We ran PBE+D3(BJ) on CuAl2S4 [R3m, rhombohedral] and found that its density of states within about 0.2 eV of the Fermi level is 0.239 states/eV per atom.
When Zn-site Fe (site 3 of 4) in MgZnSSe [P3m1, trigonal] (25% Fe doping) is calculated with PBE, the calculated gap between filled and empty levels is 0.000 eV.
When Te-site I in Sn2S3Te [P3m1, trigonal] (substitution level 1/4) is calculated with PET-MAD-S 1.6 (machine-learned potential) (remark: doubtful: it includes the strain energy of another functional's geometry), the substitution energy is -0.68 eV.
When LiSrN [P42/mmc] is calculated with PBE, the elastic constant C44 is 23.62 GPa, the Poisson's ratio (Hill average) is 0.278, the longitudinal speed of sound in a polycrystal is 5.277 km/s, the transverse speed of sound in a polycrystal is 2.924 km/s and the elastic Debye temperature is 368.6 K.
We ran rSCAN on a (1 1 0) slab of niobium monophosphide [I41md, tetragonal] (film thickness 5.9 Å) (remark: doubtful: it includes the strain energy of another functional's geometry) and found that its surface energy is 2.26 J/m2.
When a 2D sheet of iron monosulfide is calculated with PBEsol, the density of states within about 0.4 eV of the Fermi level is 0.567 states/eV per atom.
When a 2D sheet of Ta3CrSe8 is calculated with PBE, the work function is 4.67 eV.
We ran PBEsol on a 2D sheet of silicon monophosphide and found that its ionization energy is 5.76 eV.
We ran PBEsol on Na2CdSnTe4 [I-42m, tetragonal] (remark: without LO-TO splitting) and found that its top optical phonon is 190 cm-1.
We ran PBEsol on a (0 1 0) slab of GaAl2P2As [Imm2, orthorhombic] (film thickness 11.7 Å) and found that its surface energy is 1.02 J/m2.
We ran r2SCAN on In2AlN2As [Cm, monoclinic] and found that its mean distance from As to its 4 nearest neighbours is 2.437 Å.
When a (0 1 0) slab of CuAl3 [R-3m, rhombohedral] (film thickness 4.2 Å) is calculated with PBE (remark: doubtful: it includes the strain energy of another functional's geometry), the surface energy is 1.04 J/m2.
When Sb2STe2 [R3m, rhombohedral] is calculated with LDA, the calculated smallest direct gap is 0.458 eV.
When a (1 0 0) slab of CoAuGeSi [Pmn21, orthorhombic] (film thickness 7.1 Å) is calculated with PBE, the work function is 4.66 eV.
We ran PBE on a (0 0 1) slab of rock-salt lutetium(III) nitride (film thickness 9.4 Å) and found that its electron affinity is 2.96 eV.
When a thin (11-20)-oriented layer of scandium diboride (~8 Å thick) is calculated with PBE, the work function is 3.71 eV.
We ran PBEsol0 on S-site Sb (next to 2 Cd and 2 Hg) in Cd2HgS3 [Cm, monoclinic] (substitution level 1/15) and found that its calculated gap between filled and empty levels is 1.102 eV and its largest spin moment on one atom is 0.242 μB.
When the (100) surface of CdSb [Pbca] (12.8 Å film) is calculated with vdW-DF-cx, the calculated smallest direct gap is 0.659 eV.
When Na2Sb2Te3Se [Pm] is calculated with PW91 (remark: doubtful), the hole mass (harmonic mean over directions) is 0.528 m_e.
In experiments on Ga2AsP (alloy, F-43m), the band gap is 2.0 eV (300 K). We ran HSE06@PBE on CuAu-ordered Ga2AsP [P-4m2] and found that its calculated band gap is 1.57 eV.
We ran rev-vdW-DF2 on a sheet of WMoS2Te2 [Cm] (2 layers) and found that its mean electron mass is 0.51 m_e.
We ran PET-MAD-S 1.6 (machine-learned potential) on Zr2Sc4VTe2 [Amm2] and found that its volume is 22.4 Å³/atom.
We ran PBEsol+U on the (001) surface of WTiIr2O8 [Immm] (9.8 Å film) (remark: doubtful: it includes the strain energy of another functional's geometry) and found that its surface energy is 0.99 J/m2.
When a 2D sheet of VSSe is calculated with rSCAN, the density of states within about 0.4 eV of the Fermi level is 0.459 states/eV per atom, the spin polarisation near the Fermi level is 65.48 % and the largest spin moment on one atom is 1.162 μB.
We ran r2SCAN+D3(BJ) on a 2D sheet of titanium trisulphide [P21/m, monoclinic] (3 monolayers) and found that its mean distance to the nearest neighbour is 2.243 Å, its height between the outermost atoms is 23.15 Å and its mean spacing of the layers is 8.741 Å.
When a (0 1 0) slab of W2Si3Ge [Amm2, orthorhombic] (film thickness 6.9 Å) is calculated with PET-MAD-S 1.6 (machine-learned potential), the surface energy is 2.02 J/m2.
When S-site Te in lautite (CuAsS) [Pnma, orthorhombic] (substitution level 1/8) is calculated with r2SCAN, the lattice constant a is 11.46 Å, the lattice constant b is 3.819 Å, the lattice constant c is 5.459 Å, the mean distance from the doped site to its 4 nearest neighbours is 2.549 Å and the change in volume per atom is 3.258 %.
We ran PBE on the (110) surface of Fe3PtPd2 [P4/mmm] (7.7 Å film) and found that its density of states within about 0.2 eV of the Fermi level is 0.989 states/eV per atom, its spin polarisation near the Fermi level is -66.67 % and its largest spin moment on one atom is 3.139 μB.
We ran PBE on a (1 1 0) slab of NbWCr2N2 [P4mm, tetragonal] (film thickness 6.4 Å) (remark: doubtful) and found that its mean distance to the nearest neighbour is 2.037 Å, its distance between the film's outermost nuclei is 4.583 Å and its shortest distance between two atoms is 1.957 Å.
When a 2D sheet of SnSiSSe3 is calculated with r2SCAN (remark: doubtful), the ionization energy is 6.07 eV.
When Sb-site Sn in In3P2Sb [P3m1, trigonal] (substitution level 1/4) is calculated with PBEsol (remark: doubtful: the moment doesn't fit the electron count, so bands are partly filled on this k-mesh), the net spin moment of the cell is 0.664 μB and the largest spin moment on one atom is 0.123 μB.
We ran PBEsol on N-site S in Ti4C3N [R-3m, rhombohedral] (substitution level 1/4) and found that its lattice constant a is 3.058 Å, its lattice constant c is 29.86 Å, its mean distance from the doped site to its 6 nearest neighbours is 2.310 Å and its change in volume per atom is 3.378 %.